Relaxed structures from a DFT study of Gd on Ta's site in Ta3N5 (Cmcm)

They can include metastable forms and reference structures, such as a clean host or a free molecule. Learned potentials proposed many of the starting structures, and made any amorphous part.

A periodic cell (GdN50Ta29, charge -2), relaxed in r2SCAN with forces of up to 0.13 eV/Å left:
80
Lattice="0 -10.2616 0 0 0 10.2984 -9.6807 -5.1308 0" pbc="T T T"
Ta -7.747 -11.633 0.618
Ta -3.862 -11.618 0.612
N -0.002 -7.014 0.592
Ta -9.678 -6.544 0.566
Ta -5.814 -6.488 0.613
Ta -1.934 -6.501 0.621
N -5.78 -12.24 0.717
N -7.741 -7.118 0.748
N -3.905 -7.108 0.707
N -1.94 -1.978 0.751
N -9.669 -14.994 1.072
N -7.732 -9.778 1.224
N -3.856 -9.764 1.229
N -5.827 -4.634 1.23
N -1.958 -4.642 1.222
Ta -5.796 -13.327 2.572
N -7.617 -12.492 2.575
Ta -7.763 -8.25 2.571
Gd -0.009 -8.253 2.572
Ta -3.902 -8.198 2.572
N -5.822 -7.519 2.572
N -2.083 -7.352 2.571
Ta -1.939 -3.115 2.57
N -0.004 -2.488 2.572
N -3.866 -2.395 2.572
N -7.724 -9.777 3.923
N -3.853 -9.765 3.916
N -5.825 -4.635 3.918
N -1.959 -4.643 3.923
N -9.661 -14.996 4.075
N -5.78 -12.238 4.427
N -7.742 -7.117 4.391
N -3.906 -7.111 4.433
N -1.941 -1.981 4.391
Ta -7.749 -11.634 4.529
Ta -3.865 -11.618 4.536
Ta -5.817 -6.488 4.533
Ta -1.937 -6.497 4.53
N -0.005 -7.018 4.552
Ta -9.68 -6.548 4.584
Ta -9.679 -14.067 5.801
Ta -7.728 -8.912 5.768
Ta -3.872 -8.885 5.763
Ta -5.805 -3.756 5.763
Ta -1.949 -3.778 5.77
N -7.732 -13.439 5.925
N -9.676 -8.353 5.915
N -5.807 -8.294 5.92
N -1.938 -8.31 5.929
N -3.866 -3.159 5.916
N -7.692 -10.739 6.394
N -3.87 -10.742 6.375
N -5.808 -5.612 6.375
N -1.989 -5.607 6.391
N -0.008 -0.533 6.434
N -5.788 -12.964 7.721
N -9.672 -12.909 7.724
Ta -7.72 -12.282 7.722
Ta -3.853 -12.284 7.723
N -7.728 -7.847 7.723
N -3.875 -7.832 7.723
Ta -9.667 -7.204 7.721
Ta -5.797 -7.155 7.723
Ta -1.925 -7.15 7.726
N -1.939 -2.718 7.721
N -1.988 -5.607 9.048
N -0.001 -0.535 9.008
N -7.681 -10.741 9.052
N -3.867 -10.743 9.066
N -5.805 -5.613 9.066
N -7.733 -13.442 9.52
N -9.678 -8.355 9.53
N -5.807 -8.295 9.527
N -1.938 -8.309 9.519
N -3.866 -3.159 9.53
Ta 0.001 -8.938 9.638
Ta -7.731 -8.909 9.673
Ta -3.876 -8.885 9.676
Ta -5.808 -3.756 9.68
Ta -1.951 -3.78 9.671

A periodic cell (GdN50Ta29), relaxed in r2SCAN with forces of up to 0.48 eV/Å left:
80
Lattice="0 -10.2616 0 0 0 10.2984 -9.6807 -5.1308 0" pbc="T T T"
N -0.003 -7.176 0.547
Ta -7.697 -11.643 0.623
Ta -3.84 -11.62 0.63
Ta -9.674 -6.547 0.563
Ta -5.831 -6.49 0.624
Ta -1.976 -6.51 0.624
N -5.775 -12.234 0.705
N -3.905 -7.111 0.701
N -7.732 -7.147 0.758
N -1.943 -2.017 0.754
N -7.741 -9.803 1.212
N -3.858 -9.76 1.231
N -1.939 -4.669 1.21
N -5.825 -4.629 1.228
N -0.007 -0.079 1.895
Ta -5.783 -13.324 2.573
N -7.615 -12.473 2.572
Ta -7.774 -8.277 2.575
Ta -3.906 -8.195 2.573
Gd -0.005 -8.204 2.572
N -5.798 -7.514 2.574
N -2.072 -7.329 2.572
Ta -1.913 -3.143 2.573
N 0 -2.722 2.574
N -3.881 -2.381 2.571
N -0.004 -0.086 3.248
N -7.726 -9.802 3.933
N -3.851 -9.76 3.916
N -1.953 -4.668 3.933
N -5.826 -4.628 3.919
N -5.776 -12.236 4.438
N -7.733 -7.147 4.387
N -3.905 -7.112 4.443
N -1.946 -2.017 4.388
Ta -7.701 -11.64 4.527
Ta -3.842 -11.619 4.521
Ta -5.834 -6.488 4.523
Ta -1.978 -6.506 4.522
N -0.003 -7.175 4.597
Ta -9.677 -6.539 4.589
Ta -7.747 -8.888 5.76
Ta -3.909 -8.886 5.755
Ta -5.774 -3.756 5.757
Ta -1.942 -3.753 5.76
N -9.679 -8.281 5.933
N -5.83 -8.291 5.936
N -3.85 -3.157 5.931
N -7.704 -13.447 5.967
Ta -0.003 -8.691 5.996
N -1.972 -8.317 5.973
N 0 -0.393 6.286
N -7.682 -10.727 6.38
N -3.864 -10.733 6.366
N -5.808 -5.603 6.368
N -2.005 -5.596 6.379
N -5.741 -12.91 7.723
N -9.678 -12.82 7.722
Ta -7.571 -12.198 7.725
Ta -3.808 -12.237 7.725
N -7.78 -7.775 7.721
N -3.933 -7.789 7.724
Ta -9.667 -7.062 7.722
Ta -5.848 -7.112 7.722
Ta -2.093 -7.066 7.724
N -1.896 -2.646 7.721
N -7.658 -10.725 9.062
N -3.852 -10.733 9.078
N -5.809 -5.603 9.076
N -2.026 -5.593 9.061
N -9.68 -5.523 9.168
Ta -0.005 -8.691 9.444
N -7.706 -13.447 9.482
N -9.68 -8.283 9.507
N -5.832 -8.291 9.511
N -1.972 -8.316 9.476
N -3.85 -3.157 9.517
Ta -7.747 -8.887 9.69
Ta -3.914 -8.886 9.687
Ta -5.775 -3.757 9.687
Ta -1.944 -3.755 9.687

A periodic cell (GdN50Ta29, charge -2), relaxed in r2SCAN with forces of up to 0.18 eV/Å left:
80
Lattice="0 -10.2616 0 0 0 10.2984 -9.6807 -5.1308 0" pbc="T T T"
Ta -7.746 -11.641 0.629
Ta -3.866 -11.63 0.631
Ta -9.677 -6.496 0.573
Ta -5.807 -6.499 0.633
Ta -1.924 -6.511 0.629
N -0.001 -7.089 0.736
N -5.805 -12.228 0.758
N -7.749 -7.087 0.757
N -3.877 -7.097 0.759
N -1.933 -1.957 0.758
N -7.753 -9.791 1.234
N -3.907 -9.779 1.236
N -0.001 -9.775 1.155
N -1.943 -4.663 1.234
N -5.785 -4.649 1.236
N -0.007 -2.516 2.513
N -7.738 -12.71 2.565
Ta -7.761 -8.266 2.565
Ta -0.015 -8.278 2.595
Ta -3.899 -8.241 2.565
N -5.822 -7.556 2.555
N -1.952 -7.588 2.568
Ta -5.811 -3.109 2.568
Ta -1.95 -3.136 2.564
N -3.871 -2.421 2.553
N 0 -9.872 3.754
N -7.702 -9.793 3.918
N -3.873 -9.767 3.93
N -1.971 -4.666 3.916
N -5.796 -4.637 3.93
N -5.779 -12.216 4.348
N -3.904 -7.078 4.349
N 0 -7.054 4.325
N -7.744 -7.114 4.356
N -1.947 -1.993 4.357
Ta -0.005 -1.381 4.438
Ta -7.732 -11.657 4.548
Ta -3.856 -11.621 4.536
Ta -5.828 -6.491 4.538
Ta -1.952 -6.529 4.552
Ta -7.744 -8.91 5.743
Ta -1.927 -3.78 5.736
Ta -3.9 -8.872 5.767
Ta -5.769 -3.74 5.767
Gd -9.672 -14.038 5.881
N -9.675 -8.495 5.927
N -5.806 -8.253 5.913
N -3.86 -3.122 5.918
N -7.601 -13.293 5.955
N -2.066 -8.166 5.96
N -0.024 -0.768 6.277
N -7.678 -10.724 6.387
N -3.858 -10.731 6.378
N -5.827 -5.599 6.378
N -1.999 -5.594 6.387
Ta -3.841 -12.269 7.735
Ta -7.692 -12.243 7.742
N -7.732 -7.864 7.735
Ta -9.671 -7.21 7.683
Ta -5.812 -7.138 7.738
Ta -1.956 -7.114 7.742
N -1.935 -2.737 7.738
N -5.751 -12.961 7.779
N -3.915 -7.826 7.78
N -9.672 -12.753 7.859
N -9.67 -5.614 9.016
N -7.683 -10.729 9.094
N -3.86 -10.736 9.075
N -5.807 -5.606 9.076
N -1.98 -5.602 9.095
N -7.723 -13.431 9.548
N -1.951 -8.306 9.545
Ta -0.002 -8.882 9.645
N -9.679 -8.318 9.578
N -5.82 -8.277 9.568
N -3.856 -3.144 9.571
Ta -7.749 -8.887 9.688
Ta -3.89 -8.885 9.679
Ta -5.798 -3.755 9.68
Ta -1.939 -3.758 9.686

A periodic cell (GdN50Ta29), relaxed in r2SCAN with forces of up to 0.17 eV/Å left:
80
Lattice="0 -10.2616 0 0 0 10.2984 -9.6807 -5.1308 0" pbc="T T T"
Ta -7.742 -11.57 0.628
Ta -3.888 -11.618 0.607
Ta -9.637 -6.453 0.552
Ta -5.761 -6.483 0.593
N -7.718 -7.061 0.747
Ta -1.921 -6.498 0.691
N -1.912 -1.929 0.731
N -9.666 -12.175 0.754
N -5.818 -12.204 0.763
N -3.859 -7.101 0.786
N -9.674 -14.876 1.143
N -3.885 -9.769 1.216
N -7.771 -9.711 1.217
N -5.815 -4.655 1.228
N -1.946 -4.625 1.237
N -1.918 -7.575 2.55
Ta -5.823 -3.128 2.545
Ta -1.964 -3.067 2.523
N -3.885 -2.435 2.516
Ta -9.642 -13.429 2.584
N -7.747 -12.686 2.559
Ta -3.853 -8.298 2.635
Ta -7.712 -8.209 2.585
N -5.768 -7.573 2.617
N -9.679 -7.488 2.552
N -9.582 -14.995 3.793
N -3.787 -9.822 3.931
N -7.732 -9.728 3.916
N -5.71 -4.684 3.924
N -1.89 -4.61 3.87
N -5.816 -12.242 4.309
N -1.998 -2.086 4.349
N -0.003 -7.069 4.367
N -7.733 -7.035 4.406
Ta -1.894 -6.401 4.379
Ta -0.053 -1.406 4.398
Ta -3.917 -11.652 4.514
Ta -7.712 -11.59 4.542
N -3.755 -7.211 4.499
Ta -5.74 -6.554 4.558
Ta -5.753 -3.777 5.731
Gd -9.565 -13.95 5.836
Ta -7.705 -8.818 5.776
Ta -1.917 -3.749 5.783
Ta -3.649 -9.042 5.912
N -5.777 -8.309 5.928
N -3.843 -3.197 5.913
N -0.003 -3.032 5.905
N -7.544 -13.269 5.961
N -4.293 -10.86 6.344
N -1.925 -9.829 6.259
N -1.895 -5.709 6.279
N -0.961 -0.536 6.304
N -7.745 -10.669 6.363
N -5.809 -5.616 6.382
Ta -3.92 -12.267 7.7
Ta -7.67 -12.187 7.736
N -3.765 -7.798 7.656
N -7.759 -7.721 7.71
Ta -5.776 -7.155 7.674
N -1.971 -2.816 7.74
Ta -0.099 -1.966 7.716
N -5.766 -12.988 7.796
N -9.664 -12.706 7.819
Ta -1.898 -6.958 7.881
N -9.628 -5.527 8.973
N -7.675 -10.667 9.089
N -3.799 -10.726 9.055
N -5.758 -5.605 9.071
N -1.947 -5.546 9.125
N -7.723 -13.367 9.537
N -5.768 -8.279 9.495
N 0 -3.078 9.486
Ta -9.653 -13.937 9.649
N -1.923 -8.248 9.58
N -3.871 -3.14 9.596
Ta -3.839 -8.881 9.686
Ta -7.723 -8.813 9.654
Ta -5.806 -3.752 9.671
Ta -1.962 -3.673 9.713

A periodic cell (GdN50Ta29, charge -1, atomic moments summing to 0.8 μB), relaxed in r2SCAN with forces of up to 0.23 eV/Å left:
80
Lattice="0 -10.2616 0 0 0 10.2984 -9.6807 -5.1308 0" pbc="T T T"
Ta -7.737 -11.647 0.627
Ta -3.865 -11.633 0.63
Ta -9.675 -6.507 0.584
Ta -5.804 -6.501 0.632
Ta -1.932 -6.517 0.625
N -9.68 -12.232 0.739
N -5.804 -12.234 0.762
N -7.746 -7.093 0.759
N -3.875 -7.103 0.763
N -1.933 -1.963 0.758
N -0.007 -9.781 1.147
N -7.738 -9.801 1.235
N -3.898 -9.782 1.235
N -5.794 -4.652 1.235
N -1.956 -4.672 1.234
N -0.001 -2.515 2.498
N -7.742 -12.709 2.57
Ta -7.733 -8.282 2.558
Ta -0.013 -8.278 2.579
Ta -3.887 -8.246 2.568
N -5.812 -7.568 2.556
N -1.941 -7.584 2.571
Ta -5.815 -3.115 2.57
Ta -1.967 -3.15 2.555
N -3.873 -2.436 2.552
N -9.668 -15.009 3.749
N -7.697 -9.799 3.922
N -3.862 -9.771 3.933
N -1.961 -4.67 3.921
N -5.8 -4.638 3.933
N -7.741 -7.126 4.346
N -0.001 -7.097 4.347
Ta -9.68 -6.529 4.333
N -1.943 -2.001 4.342
N -5.783 -12.211 4.353
N -3.897 -7.079 4.353
Ta -7.738 -11.666 4.548
Ta -3.857 -11.625 4.531
Ta -5.82 -6.492 4.531
Ta -1.942 -6.535 4.552
Ta -7.716 -8.903 5.742
Ta -1.957 -3.774 5.739
Ta -3.891 -8.877 5.769
Ta -5.781 -3.746 5.776
Gd -9.676 -14.099 5.887
N -9.676 -8.418 5.919
N -5.809 -8.259 5.912
N -3.862 -3.13 5.914
N -7.609 -13.305 5.954
N -2.063 -8.179 5.958
N -0.015 -0.868 6.248
N -7.744 -10.716 6.388
N -3.851 -10.738 6.376
N -5.838 -5.606 6.377
N -1.959 -5.586 6.389
Ta -7.705 -12.253 7.738
Ta -3.843 -12.269 7.739
N -7.737 -7.878 7.745
Ta -5.816 -7.139 7.744
Ta -1.957 -7.125 7.741
N -1.935 -2.747 7.746
N -5.754 -12.958 7.776
N -9.676 -12.78 7.847
N -3.919 -7.822 7.777
Ta -9.671 -7.21 7.763
N -9.669 -5.607 8.998
N -7.68 -10.738 9.093
N -3.86 -10.739 9.077
N -5.806 -5.609 9.079
N -1.981 -5.608 9.093
N -7.725 -13.431 9.542
N -1.953 -8.305 9.539
N -9.679 -8.33 9.599
N -5.817 -8.282 9.572
N -3.861 -3.149 9.573
Ta -7.738 -8.898 9.687
Ta -3.891 -8.888 9.681
Ta -0.004 -8.862 9.651
Ta -5.798 -3.755 9.679
Ta -1.95 -3.767 9.685

A periodic cell (GdN100Ta59, charge -2), relaxed in r2SCAN with forces of up to 0.13 eV/Å left:
160
Lattice="5.8084 -5.1308 10.2984 5.8084 -5.1308 -10.2984 13.553 5.1308 0" pbc="T T T"
Ta 15.497 -1.354 -9.675
N 13.563 -1.963 -9.541
N 5.813 -4.731 -9.239
Ta 9.689 -3.058 -7.724
Ta 13.559 -3.096 -7.724
N 11.627 -2.397 -7.724
N 15.492 -2.419 -7.724
N 9.646 -4.629 -6.385
N 13.548 -4.638 -6.382
N 15.527 0.494 -6.383
N 5.819 -4.731 -6.209
N 9.705 -1.979 -5.862
N 13.562 -1.964 -5.907
N 17.422 -1.99 -5.902
N 21.298 -1.988 -5.902
Ta 9.673 -6.481 -5.776
Ta 7.733 -1.361 -5.765
Ta 11.618 -1.368 -5.755
Ta 15.496 -1.355 -5.772
Ta 19.361 -1.409 -5.704
Ta 5.81 -3.8 -4.486
Ta 9.68 -3.751 -4.534
Ta 13.556 -3.758 -4.536
Ta 17.416 -3.771 -4.529
Ta 15.495 1.377 -4.535
N 3.873 -3.163 -4.365
N 7.748 -3.162 -4.362
N 11.626 -3.165 -4.375
N 15.488 -3.162 -4.387
N 19.36 -3.202 -4.362
N 13.544 1.955 -4.401
N 9.688 -5.611 -3.939
N 13.554 -5.607 -3.936
N 7.793 -0.465 -3.891
N 11.625 -0.481 -3.916
N 15.485 -0.484 -3.928
N 19.355 -0.519 -3.834
N 11.617 -7.802 -2.605
Ta 9.682 -7.141 -2.577
Ta 13.559 -7.14 -2.578
N 9.685 -2.693 -2.57
N 13.559 -2.694 -2.575
N 17.417 -2.719 -2.57
N 21.299 -2.713 -2.574
Ta 3.873 -2.011 -2.57
Ta 7.751 -2.009 -2.57
Ta 11.621 -2.024 -2.569
Ta 15.494 -2.02 -2.576
Ta 19.361 -2.045 -2.557
N 11.608 2.412 -2.577
N 15.491 2.417 -2.574
Ta 13.553 3.085 -2.59
N 5.809 -2.671 -2.543
N 9.628 -5.596 -1.257
N 13.602 -5.596 -1.257
N 17.434 -5.612 -1.232
N 21.295 -5.615 -1.221
N 3.881 -0.48 -1.21
N 7.748 -0.476 -1.212
N 11.609 -0.49 -1.223
N 15.506 -0.488 -1.226
N 19.352 -0.483 -1.205
N 9.681 -8.292 -0.782
N 13.556 -8.293 -0.786
N 3.874 -3.162 -0.754
N 11.618 -3.166 -0.759
N 15.487 -3.157 -0.759
N 13.551 1.928 -0.786
N 9.679 1.969 -0.761
Ta 11.617 -8.93 -0.663
N 7.744 -3.152 -0.75
N 19.352 -3.176 -0.746
Ta 5.808 -3.759 -0.612
Ta 9.673 -3.768 -0.626
Ta 13.557 -3.768 -0.625
Ta 17.421 -3.763 -0.615
Ta 21.302 -3.753 -0.614
Ta 7.746 1.374 -0.613
Ta 11.606 1.36 -0.62
Ta 15.501 1.363 -0.622
N 11.617 -7.013 0.594
Ta 9.689 -6.49 0.62
Ta 13.542 -6.492 0.618
Ta 17.427 -6.499 0.607
Ta 3.865 -1.35 0.628
Ta 7.742 -1.362 0.624
Ta 11.613 -1.376 0.62
Ta 15.488 -1.373 0.619
Ta 19.359 -1.364 0.621
Ta 13.552 3.721 0.557
N 15.514 -7.11 0.713
N 21.273 -1.981 0.717
N 5.802 -1.954 0.766
N 9.677 -1.956 0.765
N 13.552 -1.958 0.763
N 17.419 -1.976 0.764
N 11.614 3.14 0.753
N 15.49 3.143 0.753
N 17.418 -4.651 1.229
N 5.807 -4.64 1.235
N 9.68 -4.631 1.218
N 13.55 -4.632 1.217
N 21.335 -4.636 1.234
N 3.837 0.502 1.236
N 7.738 0.492 1.234
N 11.607 0.475 1.227
N 15.494 0.476 1.226
Gd 11.615 -8.264 2.575
N 9.548 -7.342 2.574
N 13.685 -7.34 2.575
Ta 5.797 -3.102 2.575
Ta 9.673 -3.112 2.575
Ta 13.546 -3.114 2.575
Ta 17.416 -3.112 2.575
Ta 21.289 -3.064 2.574
N 3.866 -2.422 2.575
N 7.742 -2.427 2.575
N 11.613 -2.433 2.575
N 15.484 -2.435 2.575
N 19.351 -2.413 2.575
Ta 11.622 2.012 2.575
Ta 15.475 2.014 2.575
N 13.551 2.664 2.575
N 17.419 -4.651 3.922
N 5.808 -4.64 3.915
N 9.681 -4.631 3.933
N 13.551 -4.632 3.934
N 11.608 0.475 3.924
N 15.495 0.476 3.924
N 5.801 -1.955 4.384
N 9.676 -1.956 4.386
N 13.552 -1.958 4.387
N 17.419 -1.976 4.387
N 21.273 -1.981 4.433
Ta 9.688 -6.49 4.531
Ta 7.742 -1.362 4.527
Ta 11.613 -1.376 4.531
Ta 15.487 -1.373 4.533
Ta 19.358 -1.364 4.53
N 11.616 -7.015 4.556
Ta 5.809 -3.76 5.761
Ta 9.675 -3.767 5.776
Ta 13.558 -3.769 5.775
Ta 17.422 -3.763 5.765
Ta 15.502 1.363 5.772
N 3.875 -3.162 5.904
N 7.744 -3.152 5.9
N 11.618 -3.166 5.91
N 15.488 -3.157 5.909
N 9.628 -5.596 6.406
N 11.608 -0.49 6.374
N 15.505 -0.488 6.377
N 19.351 -0.483 6.356
N 9.685 -2.693 7.72
N 13.559 -2.694 7.726
Ta 11.621 -2.023 7.72
Ta 15.493 -2.02 7.727
N 19.357 -0.519 8.984
N 11.626 -3.165 9.526
Ta 9.679 -3.751 9.684

A periodic cell (GdN100Ta59), relaxed in r2SCAN with forces of up to 0.24 eV/Å left:
160
Lattice="5.8084 -5.1308 10.2984 5.8084 -5.1308 -10.2984 13.553 5.1308 0" pbc="T T T"
Ta 15.511 -1.359 -9.663
N 13.567 -1.965 -9.546
N 19.361 -0.089 -8.399
Ta 9.707 -3.053 -7.724
Ta 13.571 -3.091 -7.724
N 11.629 -2.384 -7.724
N 15.474 -2.391 -7.724
N 19.362 -0.093 -7.054
N 9.657 -4.622 -6.387
N 13.559 -4.637 -6.385
N 15.526 0.51 -6.375
N 9.714 -1.965 -5.86
N 13.567 -1.965 -5.903
N 17.41 -2.022 -5.91
N 21.324 -2.017 -5.915
Ta 9.671 -6.486 -5.8
Ta 7.774 -1.37 -5.763
Ta 11.643 -1.356 -5.756
Ta 15.511 -1.359 -5.785
N 5.809 -2.038 -5.696
Ta 19.365 -1.422 -5.715
Ta 17.422 -3.764 -4.547
Ta 9.712 -3.746 -4.544
Ta 13.572 -3.746 -4.545
Ta 15.476 1.372 -4.527
N 11.642 -3.156 -4.377
N 15.496 -3.154 -4.383
N 19.366 -3.176 -4.386
Ta 5.814 -3.577 -4.256
N 3.839 -3.169 -4.334
N 7.786 -3.169 -4.344
N 13.547 1.999 -4.349
N 9.695 -5.601 -3.951
N 19.357 -0.411 -4.028
N 13.595 -5.599 -3.946
N 7.824 -0.464 -3.897
N 11.646 -0.473 -3.916
N 15.468 -0.477 -3.929
N 11.627 -7.757 -2.601
Ta 9.6 -7.094 -2.605
Ta 13.653 -7.1 -2.599
N 9.718 -2.673 -2.562
N 13.571 -2.698 -2.571
N 17.429 -2.678 -2.587
N 21.27 -2.649 -2.6
Ta 11.658 -2.007 -2.564
Ta 15.497 -2.003 -2.578
Ta 19.339 -1.969 -2.573
N 11.62 2.453 -2.563
Ta 13.531 3.162 -2.577
N 5.819 -2.626 -2.547
Ta 3.791 -1.963 -2.543
Ta 7.845 -1.97 -2.549
N 15.461 2.482 -2.549
N 9.609 -5.589 -1.253
N 13.635 -5.596 -1.252
N 17.455 -5.604 -1.233
N 21.277 -5.608 -1.221
N 3.885 -0.47 -1.199
N 7.791 -0.468 -1.203
N 11.638 -0.491 -1.221
N 15.5 -0.484 -1.226
N 19.348 -0.445 -1.246
Ta 11.622 -8.708 -0.892
N 9.647 -8.299 -0.814
N 13.594 -8.3 -0.804
N 3.883 -3.156 -0.771
N 11.629 -3.177 -0.764
N 15.503 -3.162 -0.766
N 7.751 -3.149 -0.76
N 19.355 -3.132 -0.801
N 9.687 1.977 -0.767
N 13.556 1.953 -0.764
Ta 9.689 -3.761 -0.614
Ta 13.568 -3.764 -0.624
Ta 17.43 -3.757 -0.627
Ta 21.283 -3.759 -0.622
Ta 5.814 -3.733 -0.573
Ta 7.763 1.385 -0.605
Ta 11.612 1.366 -0.604
Ta 15.504 1.367 -0.597
N 11.618 -7.168 0.548
Ta 9.658 -6.502 0.612
Ta 13.583 -6.502 0.616
Ta 17.452 -6.487 0.607
Ta 7.76 -1.357 0.636
Ta 11.624 -1.381 0.614
Ta 15.499 -1.381 0.609
Ta 19.354 -1.359 0.597
Ta 13.557 3.706 0.564
N 15.523 -7.096 0.71
N 21.272 -1.966 0.705
Ta 3.863 -1.355 0.652
N 5.819 -1.958 0.76
N 9.689 -1.977 0.766
N 13.564 -1.974 0.765
N 17.436 -1.977 0.754
N 11.601 3.108 0.76
N 15.517 3.114 0.764
N 9.719 -4.653 1.219
N 13.527 -4.652 1.217
N 5.81 -4.639 1.227
N 17.449 -4.638 1.221
N 21.334 -4.62 1.226
N 3.851 0.509 1.237
N 7.749 0.494 1.235
N 11.563 0.454 1.221
N 15.55 0.455 1.221
Gd 11.618 -8.209 2.575
N 9.55 -7.32 2.574
N 13.687 -7.327 2.574
Ta 5.809 -3.094 2.574
Ta 9.695 -3.118 2.574
Ta 13.556 -3.121 2.574
Ta 17.429 -3.11 2.574
Ta 21.282 -3.06 2.574
N 15.502 -2.451 2.574
N 3.904 -2.396 2.574
N 7.757 -2.426 2.574
N 11.626 -2.446 2.575
N 19.365 -2.383 2.575
Ta 11.631 1.98 2.574
Ta 15.474 1.984 2.574
N 13.556 2.395 2.573
N 9.717 -4.652 3.929
N 13.528 -4.652 3.932
N 5.81 -4.639 3.922
N 17.449 -4.638 3.928
N 11.565 0.454 3.927
N 15.551 0.455 3.927
N 5.819 -1.958 4.388
N 9.688 -1.977 4.383
N 13.564 -1.974 4.384
N 17.435 -1.977 4.394
N 21.272 -1.966 4.443
Ta 9.658 -6.501 4.538
Ta 7.759 -1.357 4.514
Ta 11.623 -1.381 4.535
Ta 15.498 -1.381 4.54
Ta 19.354 -1.359 4.552
Ta 5.816 -3.732 5.721
Ta 15.505 1.367 5.745
Ta 9.69 -3.761 5.763
Ta 13.568 -3.764 5.773
Ta 17.43 -3.757 5.775
N 3.884 -3.156 5.92
N 11.629 -3.176 5.912
N 15.503 -3.162 5.915
N 7.752 -3.149 5.91
N 9.61 -5.589 6.401
N 11.637 -0.491 6.371
N 15.499 -0.483 6.375
N 19.348 -0.445 6.395
N 9.718 -2.673 7.711
N 13.571 -2.698 7.72
Ta 11.658 -2.006 7.713
Ta 15.497 -2.003 7.727
N 19.356 -0.411 9.178
N 11.642 -3.157 9.526
Ta 9.712 -3.746 9.693
